Simulation summary

## SmAsO<sub>4</sub> in I4<sub>1</sub>/amd, #141
DFT (r2SCAN) results
number of 2p electrons per oxygen atom in filled states: 4.9
centre of gravity of the occupied O 2p states with respect to the top of the valence band: -1.88 eV

## Ba<sub>2</sub>Ag in Pnma, #62
DFT (r2SCAN) results
atomic volume: 45.5 Å3/atom

## BN in P-6m2, #187
r²SCAN+rVV10 results
electron effective mass m*: 0.73 mₑ

## melilite-type Gd<sub>2</sub>Be<sub>2</sub>GeO<sub>7</sub>
DFT (r2SCAN) results
electron density-of-states effective mass: 25 mₑ
effective density of states for electrons at T = 300 K: 3.1e+21 per cm³
energy of the next same-spin conduction band above the lowest conduction band: 0.00 eV
effective mass (holes): 14 mₑ
density of states effective mass of holes: 12 mₑ
effective DOS N<sub>v</sub> (T = 300 K): 1.1e+21 per cm³

## C15H13NO3 in P-1
r²SCAN+rVV10 results
effective mass of holes at an angle of 15° to [11−1]: 1.8 mₑ
effective mass of holes at an angle of 6° to [111]: 8.7 mₑ
effective mass of holes at an angle of 5° to [1−10]: 19 mₑ

## Li<sub>3</sub>MnSbO<sub>6</sub> in C2, #5
r²SCAN+U results
calculated minimum direct band gap: 3.12 eV
calculated band gap with SOC: 2.98 eV

## GaGeS in R-3m, #166
r²SCAN+rVV10 results
Pugh ratio (K/G): 1.58
v<sub>l</sub>: 4.21 km s⁻¹
sound velocity v<sub>T</sub> (shear mode): 2.47 km s⁻¹
v<sub>m</sub>: 2.73 km s⁻¹
T<sub>D</sub>: 290 K
glass limit of κ<sub>lat</sub>: 0.65 W/m-K

## K<sub>3</sub>Ce<sub>3</sub>ThSe<sub>8</sub> in R-3m, #166
hybrid DFT (HSE06) results
calculated band gap: 3.02 eV

## Na<sub>3</sub>CaB<sub>5</sub>O<sub>10</sub> in P-1, #2
DFT (r2SCAN) results
elastic constant C<sub>44</sub>: 25.6 GPa
elastic constant C<sub>55</sub>: 28.7 GPa
elastic constant C<sub>66</sub>: 19.6 GPa
elastic constant C<sub>14</sub>: 10.5 GPa
elastic constant C<sub>15</sub>: 12.8 GPa
elastic constant C<sub>16</sub>: -0.9 GPa

## K<sub>3</sub>Li<sub>2</sub>VF<sub>8</sub> in P-3m1, #164
hybrid DFT (HSE06) results
calculated minimum direct band gap: 3.70 eV

## γ-CoV<sub>2</sub>O<sub>6</sub> in P-1, #2
r²SCAN+U results
saturation magnetic polarisation J<sub>s</sub>: 0.35 T
experiment: saturation moment per atom = 0.3222 μB (powder, in a saturating field, 2 K, magnetisation isotherm)

## WRuB<sub>4</sub> in P-6m2, #187
DFT (r2SCAN) results
ħω_p (intraband, unscreened): 5.04 eV
lowest bare plasma energy over all polarisations: 3.67 eV
ħω of the lowest plasmon: 7.47 eV
interband absorption onset energy: 0.33 eV
solar absorptance of an opaque sample: 50 %
luminous transmittance T<sub>lum</sub> for a 10 nm thin film: 29 %